{"formula": "HgLi2Te2", "sg": "I4/mmm", "xc": "r2SCAN+D3(BJ)", "electron effective mass [m₀]": 0.23}
{"formula": "MoNi5", "sg": "P-62m", "xc": "PBEsol", "ΔH_f [eV atom⁻¹]": -0.06}
{"formula": "galena (PbS)", "sg": "Fm-3m", "case": "+2% biaxial strain in the (111) plane", "xc": "r2SCAN", "volume per atom [A^3/atom]": 27.2, "measured": "unstrained PbS (Fm-3m): volume = 25.86 Å³/atom (120 K, diffraction)"}
{"formula": "Ti2WCu", "sg": "Fm-3m", "xc": "LDA", "volume per atom [A^3/atom]": 14.2}
{"formula": "MoS4V", "sg": "P-6m2", "xc": "rMS-RPBEl", "remark": "doubtful: it includes the strain energy of another functional's geometry", "ΔH_f [eV atom⁻¹]": -0.77}
{"formula": "Be5MgS4Te2", "sg": "P3m1", "xc": "HSE06", "ΔH_f [eV atom⁻¹]": -0.90}
{"formula": "BaI6Rb2Sr", "sg": "R3", "xc": "MACE-MPA-0 (machine-learned potential)", "ΔH_f [eV atom⁻¹]": -1.80}
{"formula": "Bi12SnO20", "sg": "I23", "xc": "r2SCAN", "directionally averaged hole effective mass (harmonic mean) [m₀]": 0.913}
{"formula": "GeSiTa2V2", "sg": "P4mm", "xc": "r2SCAN+SOC", "ΔH_f [eV atom⁻¹]": -0.53}
{"formula": "AgAuMg2", "sg": "P4/mmm", "xc": "PBEsol", "remark": "doubtful", "intraband plasma energy for polarisation parallel to the basal plane [eV]": 8.226}
{"formula": "Hf2NiRu", "sg": "P4/mmm", "xc": "PET-OMat-S (machine-learned potential)", "ΔH_f [eV atom⁻¹]": -0.58}
{"formula": "AgIn3Ir2", "sg": "P4/mmm", "xc": "LAK", "volume per atom [A^3/atom]": 19.1}
{"formula": "RuTaVW", "sg": "P4mm", "case": "uniaxially strained by -3% along [110]", "xc": "r2SCAN", "lowest optical-branch frequency at the BZ center (negative for an imaginary mode) [cm^-1]": 112.6}
{"formula": "Pb3HgS4", "sg": "P4/mmm", "xc": "PET-OMat-S (machine-learned potential)", "volume per atom [A^3/atom]": 25.9}
{"formula": "HfMo2Ti2", "sg": "R-3m", "case": "in the Ti2TaMo2 lattice", "xc": "r2SCAN", "phonon-limited basal-plane resistivity at 300 K [uOhm cm]": 67.39, "phonon-limited resistivity along the c axis at 300 K [uOhm cm]": 34.26, "total EPC strength λ": 0.802, "electronic mean free path at T = 300 K [nm]": 2.252}
{"formula": "AlAs2Ga2InSb2", "sg": "Pm", "xc": "r2SCAN", "electron effective mass [m₀]": 0.06}